First-principles data

Within DFT-HSE06, the (100) surface of Ti2Co (I4/mmm) (11.8 Å film) is found to have a calculated E_gap of 0.00 eV. Experiment gives bulk Ti2Co (Fd-3m) a band gap of 0 eV (a metal, no gap).
Within DFT-PBEsol, BaZrWN4 (P21/m) is found to have a calculated E_gap of 1.69 eV.
Within DFT-HSE06, a (001)-oriented YAgSe₂ surface (No. 113) (12.8 Å film) is found to have a calculated E_gap of 2.42 eV.
a (112̄0)-oriented Co₅Pd₃ surface (No. 156) (6.5 Å film) was studied in DFT-r2SCAN, where its calculated E_gap equals 0.00 eV.
Within DFT-HSE06, RhPd₄Ni₄ (No. 139) is found to have a calculated E_gap of 0.00 eV.
Within DFT-HSE06, the (11-20) surface of SrMg2P2 (P-3m1) (10.7 Å film) is found to have a calculated E_gap of 2.06 eV.
Within DFT-HSE06, a (110)-oriented Ni₄ZnAl₃ surface (No. 123) (6.1 Å film) is found to have a calculated E_gap of 0.00 eV.
A (101) thin film of RbIF (about 8 Å thick (on the ordered crystal's own axes), with Cs for the outermost Rb) was studied in HISS, where its calculated E_gap equals 3.18 eV.